Computed values

monoclinic Mg6Se5S [No. 12]; DFT-r2SCAN; calculated direct gap E_g^dir 2.66 eV
ilmenite-type NaBiO3; DFT-HSE06; calculated direct gap E_g^dir 2.78 eV
orthorhombic Al2CO [No. 33]; r2SCAN+rVV10; calculated direct gap E_g^dir 3.80 eV
hexagonal BaAl2O4 [No. 173]; r2SCANh; calculated direct gap E_g^dir 5.65 eV; calculated E_gap with SO coupling 5.60 eV; mass density 4.10 g cm⁻³; formation energy ΔE_cp relative to the most competing phases -24 meV/atom [observed: optical gap 6.5 eV (roughly, at 10 K, by ultraviolet excitation spectroscopy, on a powder)]
Li3VO4 [Pmn21]; DFT-HSE06; calculated direct gap E_g^dir 5.81 eV [observed: optical gap 3.87 eV (single crystal, UV-visible transmission edge)]
cubic Ba2ZnTeO6 [No. 225]; DFT-HSE06; calculated direct gap E_g^dir 2.62 eV
cubic KY3F10; r2SCAN0; calculated direct gap E_g^dir 10.35 eV; mass density 4.34 g cm⁻³; formation energy ΔE_cp relative to the most competing phases 0 meV/atom [observed: density 4.28 g/cm³ (cubic, 300 K)]
pavonite (AgBi3S5); DFT-HSE06; calculated direct gap E_g^dir 1.12 eV [observed: band gap 0.6 eV (polycrystal, 295 K, diffuse reflectance absorption edge)]
hexagonal SrAl12O19 [No. 186]; DFT-HSE06; calculated direct gap E_g^dir 6.54 eV; calculated E_gap with SO coupling 6.54 eV [observed: SrAl12O19 (magnetoplumbite, P63/mmc): band gap 7.6 eV (approximate)]
cubic Ho2CdTe4 [No. 227]; DFT-HSE06 (remark: 4f levels left out); calculated direct gap E_g^dir 0.64 eV
rock salt PrN [No. 225]; DFT-r2SCAN (remark: 4f levels left out); calculated direct gap E_g^dir 0.15 eV [observed: smallest direct gap 1.03 eV (optical absorption edge)]
RbAuTe2 [P4/mbm]; r2SCAN+rVV10; calculated direct gap E_g^dir 1.22 eV
tetragonal Mg2HgZn2Se5 [No. 119]; DFT-HSE06; calculated direct gap E_g^dir 1.92 eV; calculated E_gap with SO coupling 1.81 eV
monoclinic Ti2Si2O7 [No. 12]; DFT-HSE06; calculated direct gap E_g^dir 3.22 eV
rhombohedral PdZrF6 [No. 148]; DFT-HSE06; calculated direct gap E_g^dir 4.40 eV
orthorhombic Ca3V2O8 [No. 64]; DFT-HSE06; calculated direct gap E_g^dir 5.36 eV; mass density 3.19 g cm⁻³; formation energy ΔE_cp relative to the most competing phases 29 meV/atom [observed: Ca3V2O8 (II, trigonal, R3c): density 3.172 g/cm³; Ca3V2O8 (R3c): band gap 3.55 eV (powder, UV-vis diffuse reflectance)]
rhombohedral ZnAlSbTe [No. 160]; HSE06+D3; calculated direct gap E_g^dir 2.16 eV; mass density 5.10 g cm⁻³; formation energy ΔE_cp relative to the most competing phases 11 meV/atom
Ba4Hf3O10 [I4/mmm]; DFT-HSE06; calculated direct gap E_g^dir 5.31 eV
rhombohedral Tl6TeO6 [No. 148]; r2SCAN+U; calculated direct gap E_g^dir 2.16 eV
Sn2SeS [Pmn21]; DFT-HSE06; calculated direct gap E_g^dir 1.40 eV
monoclinic LiV3O8 [No. 11]; DFT-HSE06; calculated direct gap E_g^dir 3.33 eV
orthorhombic BiMg2InN4 [No. 31]; DFT-HSE06; calculated direct gap E_g^dir 1.42 eV; mass density 6.13 g cm⁻³; formation energy ΔE_cp relative to the most competing phases 302 meV/atom
tetragonal Mg2CdZn2S5 [No. 119]; DFT-HSE06; calculated direct gap E_g^dir 3.38 eV; calculated E_gap with SO coupling 3.36 eV
monoclinic GdCuS2 [No. 14]; DFT-HSE06; calculated direct gap E_g^dir 2.19 eV
tetragonal PbZrO4 [No. 88]; PBE0; calculated direct gap E_g^dir 3.87 eV; calculated E_gap with SO coupling 3.90 eV; mass density 8.35 g cm⁻³; formation energy ΔE_cp relative to the most competing phases 58 meV/atom
stannite Ag2CdGeSe4 [I-42m]; DFT-HSE06; calculated direct gap E_g^dir 0.88 eV; calculated E_gap with SO coupling 0.78 eV
orthorhombic BaCdF4 [No. 36]; DFT-HSE06; calculated direct gap E_g^dir 6.32 eV
monoclinic Tl2PbZrSe4 [No. 15]; DFT-r2SCAN; calculated direct gap E_g^dir 1.44 eV
monoclinic Lu2ZrO5 [No. 12]; DFT-HSE06; calculated direct gap E_g^dir 5.31 eV; calculated E_gap with SO coupling 5.20 eV
monoclinic AgZnInSe3 [No. 8]; DFT-HSE06; calculated direct gap E_g^dir 0.95 eV
rhombohedral Sr3Ga2O6 [No. 148]; DFT-r2SCAN; calculated direct gap E_g^dir 3.47 eV
tetragonal Al2SiTe [No. 122]; HSE06+D3; calculated direct gap E_g^dir 1.51 eV; mass density 3.43 g cm⁻³; formation energy ΔE_cp relative to the most competing phases 70 meV/atom